lithium indium telluride (#164), pressure: 4 GPa
functional: HSE06
volume change: -8.881 %

AgAuAl2S4 (I-4)
functional: PBEsol+D3
shear sound speed (polycrystalline): 1.686 km/s
θD from the mean sound velocity: 209.1 K

C3 In1 Lu1 N6 (#146)
functional: r2SCAN
electron effective mass m*: 0.70 m0

Hf2 Mn1 N1 (#63)
functional: r2SCAN
volume per atom: 15.3 Å^3/atom

B2 Mn3 Pd1 (#42)
functional: PBEsol+DMFT
computed band gap: 0.00 eV

As2 Co1 Pd2 Rh1 (#115)
functional: r²SCAN+rVV10
volume per atom: 14.5 Å^3/atom

Au1 Ga1 Ti1 (#216)
functional: r2SCAN
volume per atom: 18.4 Å^3/atom

Hg3 S1 Te2 (#36)
functional: PBEsol
ΔHf: -0.15 eV per atom

Hf1 N4 Ta1 V2 (#25)
functional: MACE-MPA-0 (machine-learned potential)
remark: without LO-TO splitting
maximum zone-center phonon frequency (no LO-TO splitting): 618 1/cm

Ir1 Mg3 Si2 Y3 (#189)
functional: PBEsol
remark: without LO-TO splitting
maximum zone-center phonon frequency (no LO-TO splitting): 324 1/cm

Br2 Ca1 Zn1 (#166)
functional: r2SCAN
hole conductivity effective mass (directional harmonic mean): 1.399 m0

β-iron monoboride (#62)
functional: PBEsol+SOC
density of states N(E) averaged over approximately EF ± 0.2 eV: 0.839 states/eV per atom
maximum spin magnetic moment on a single atom: 1.267 Bohr magnetons
maximum absolute m_orb over all atomic sites: 0.025 Bohr magnetons
observed: ordered moment 1.1 μB (for Fe, 4 K, magnetisation)

Bi2 Se4 Sr3 Te2 (#166)
functional: HSE06+D3(BJ)
second-order elastic constant C13: 31.99 GPa
second-order elastic constant C33: 64.63 GPa
second-order elastic constant C44: 39.64 GPa
Poisson's ratio νH in the Hill approximation: 0.241

In2 Ir1 Sr1 (#63)
functional: PET-OMat-S (machine-learned potential)
volume per atom: 24.9 Å^3/atom

Cd1 Mg2 Sn2 Te5 (#160)
functional: PBEsol
remark: without LO-TO splitting
maximum zone-center phonon frequency (no LO-TO splitting): 254 1/cm

Li2CuRh3S6 (R-3)
functional: r2SCAN
hole conductivity effective mass (directional harmonic mean): 1.154 m0
maximum zone-centre vibrational frequency of the computational cell: 366.9 1/cm